Simulation summary

- rhombohedral zinc cyanamide (ZnCN2) (space group R-3m): r2SCAN+rVV10 (remark: doubtful) average electron effective mass 0.67 m₀
- rhombohedral SiPH6F (space group R3m): HSE06+D3 theoretical band gap 6.3 eV
- monoclinic Ga8Al4AsPSb10 (space group Cm): DFT (r2SCAN) ΔHf -0.3 eV atom⁻¹
- LiYCu4 (space group F-43m): DFT (PBEsol) (remark: without LO-TO splitting) highest-frequency Γ mode without LO–TO splitting 326 cm-1
- cubic TlSrF3 (space group Pm-3m), on the lattice of TlYbF3: MS1 theoretical band gap 4.7 eV
- rhombohedral CsRbSn2O3 (space group R-3m): hybrid DFT (HSE06) cell parameter a 6.153 Å, unit-cell parameter c 16.29 Å, crystal density 4.699 g/cm3, average nearest-neighbor distance 2.367 Å
- orthorhombic PbHg3STe3 (space group Pmm2): MVS average electron effective mass 0.26 m₀
- tetragonal TiNi2Pt (space group P4/mmm): hybrid DFT (HSE06) theoretical band gap 0.0 eV
- HfSnPt2Se8 (space group P2/m), -1.5% biaxial strain in the (001) plane: DFT-LDA theoretical band gap 0.3 eV
- MnSTe (space group F-43m): vdW-DF-cx ΔHf -0.6 eV atom⁻¹
- InAlSe2 (space group R-3m): DFT (r2SCAN) V/N 24 Å³ per atom
- BiAs7S12 (space group Pm), +1.6% biaxial strain in the (010) plane: r2SCAN+D3(BJ) cell parameter a 11.18 Å, lattice constant b 3.569 Å, unit-cell parameter c 11.53 Å, crystal density 4.037 g/cm3, average nearest-neighbor distance 2.312 Å, shortest bond length from As to its first coordination sphere 2.248 Å
- monoclinic Sn4Si9C (space group Cm): GFN1-xTB (tight binding) V/N 21 Å³ per atom
- cubic Cd3MgO (space group Pm-3m): DFT (r2SCAN) ΔHf -0.1 eV atom⁻¹
- triclinic C16H22Se8 (space group P-1): r2SCAN+D3(BJ) (remark: doubtful) mean electronic dielectric constant ε∞ 4.344, n∞ (orientational average) 2.084
- tetragonal V2NbCu3 (space group P4/mmm): TM density of states N(E) averaged over approximately EF ± 0.2 eV 1.016 states/eV per atom
- hexagonal Gd6CoTe2 (space group P-62m): hybrid DFT (HSE06) (remark: doubtful) max. atomic spin moment ms 7.202 μB
- ZrTi6C2N5 (space group Cm): DFT (r2SCAN) density of states N(E) averaged over approximately EF ± 0.4 eV 0.337 states/eV per atom
- orthorhombic sulfur(IV) oxide (SO2) (space group Aea2): PBEsol+D3 average electron effective mass 1.74 m₀
- monoclinic Ta2Se3 (space group P21/m), +3% biaxial strain in the (001) plane: DFT (r2SCAN) first-shell Se bond distance (max.) 3.317 Å, εzz (z normal to the (001) plane) -1.491 %
- tetragonal Sn2HgSeTe2 (space group I4/mmm): hybrid DFT (HSE06) ΔHf -0.2 eV atom⁻¹
- orthorhombic MoFeIr2 (space group Pmmm): PBEsol+SOC (remark: not the ground state) net spin moment 0.6 μB/atom
- hexagonal neptunium trichloride (NpCl3) (space group P63/m): AM05+U V/N 25 Å³ per atom [measured: volume = 25.36 Å³/atom (diffraction)]
- triclinic C18H14O2S2 (space group P-1), at 2 GPa: rVV10 (remark: without LO-TO splitting) highest-frequency Γ mode without LO–TO splitting 3144 cm-1